Tl3TeI (C2/m) by PBEsol0 -> calculated lowest direct bandgap 1.793 eV
SiSSe (C2/m), pressure: 3 GPa by RS-DDH -> calculated lowest direct bandgap 3.895 eV
SnGeSi4 (P3m1), +0.8% [0001] uniaxial strain by HSE06 hybrid DFT (remark: doubtful) -> calculated lowest direct bandgap 0.511 eV
lanthanum niobate (LaNbO4) (P4/nbm) by HSE06 hybrid DFT -> calculated lowest direct bandgap 5.420 eV; vs experimental value: LaNbO4 (C2/c): optical gap = 4.35 eV (from a fit that allows for excitons, at an unstated temperature, by diffuse reflectance, on a powder)
AuAlSe2 (I-42d) by GW (G0W0@HSE06) -> calculated lowest direct bandgap 1.386 eV
LiRbI2 (Cmcm) by r2SCAN meta-GGA -> calculated lowest direct bandgap 4.486 eV
Ag2GeSTe2 (Cmc21) by HSE06 hybrid DFT -> calculated lowest direct bandgap 0.867 eV
Sr2BaS3 (Immm) by GLLB-SC -> calculated lowest direct bandgap 4.314 eV
SnCu2Te3 (Imm2), under biaxial strain of +1.6% in the (001) plane by HSE06 hybrid DFT (remark: doubtful) -> calculated lowest direct bandgap 0.227 eV
BiSeO (I4/mmm), +2% [001] uniaxial strain by r²SCAN0 -> calculated lowest direct bandgap 2.072 eV
YLaSe3 (Pnma) by HSE06 hybrid DFT -> calculated lowest direct bandgap 2.854 eV, hole effective mass (harmonic mean over directions) 0.433 m0
Al2Ga2InP5 (I-4m2), keeping the InGa2Al2As5 lattice by DFT-LDA -> calculated lowest direct bandgap 0.809 eV
wurtzite zinc telluride (P63mc), shear strain of +3.6% between the [1-100] and [11-20] directions by DD-r²SCANH -> calculated lowest direct bandgap 2.374 eV; vs experimental value: ZnTe (P63mc): band gap = 2.3 eV (nanostructure, micro-photoluminescence of single nanowires at room temperature)
methane (CH4) (I-43m), pressure: 2 GPa by HSE06+D3 -> calculated lowest direct bandgap 9.880 eV
chalcopyrite silver aluminum selenide (I-42d), +2% [100] uniaxial strain by r²SCAN+D4 -> calculated lowest direct bandgap 1.814 eV; vs experimental value: unstrained AgAlSe2 (I-42d): band gap = 2.5 eV
ZnNaSeH (R-3m) by HSE06 hybrid DFT -> calculated lowest direct bandgap 3.296 eV
Tl3VO4 (Imm2), -1.5% uniaxial strain along [100] by TASK -> calculated lowest direct bandgap 3.555 eV
hafnium oxide (HfO2) (Pca21), under biaxial strain of -1% in the (100) plane by mBJ -> calculated lowest direct bandgap 6.215 eV; vs experimental value: unstrained HfO2 (monoclinic, P21/c): smallest direct gap = 5.61 eV (powder, 300 K, diffuse reflectance)
TiZrCa2O6 (C2/m), keeping the Sr2ZrTiO6 lattice by DFT-LDA -> calculated lowest direct bandgap 2.623 eV
ZnCdMg2O4 (Amm2) by r²SCANh+SOC -> calculated lowest direct bandgap 2.636 eV
Ta2AlLuO8 (Cmmm), keeping the ScAlTa2O8 lattice by RS-DDH -> calculated lowest direct bandgap 4.413 eV
SiGeN2O (P1), under biaxial strain of +1.5% in the (001) plane by HSE06 hybrid DFT -> calculated lowest direct bandgap 5.181 eV, energy relative to the unstrained structure 4.496 meV atom⁻¹, average in-plane stress (tensile positive) 3.965 GPa
orthorhombic perovskite lanthanum scandate by evGW0@PBEsol -> calculated lowest direct bandgap 7.221 eV; vs experimental value: band gap = 6.0 eV (onset of optical conductivity)
CdZn2HgSeTe3 (Cm), +2% biaxial strain in the (001) plane, other dimensions held by sX-LDA -> calculated lowest direct bandgap 0.819 eV